Calculated properties

formula  symmetry  case  method  remark  result  experimental value
wurtzite copper monochloride  P63mc, No. 186  +0.8% uniaxial deformation along [1-100]  RPBE  -  electron effective mass 0.25 m_0  unstrained CuCl (F-43m): electron mass = 0.5 m_e (quoted handbook value)
Na4Cl3Br  I4/mmm, No. 139  -  PBE  -  unit-cell edge length a 5.781 angstrom; c-axis lattice parameter 11.53 angstrom; crystallographic density Dx 2.397 g cm⁻³; average nearest-neighbor distance ⟨dNN⟩ 2.851 angstrom; minimum first-shell distance around Cl 2.795 angstrom; longest Cl–X distance (X = first-shell neighbor) 2.892 angstrom  -
CePd2P2  I4/mmm, No. 139  -  WC  -  electronic density of states near the Fermi level (within about 0.2 eV) 1.184 states/eV per atom; spin polarization ratio near the Fermi energy 59.21 %; maximum atom-resolved spin moment 0.458 Bohr magnetons  -
Fe2CoPdNi4  Pmmm, No. 47  -  SevenNet-0 (machine-learned potential)  without LO-TO splitting  highest Γ-point phonon frequency 253 cm-1  -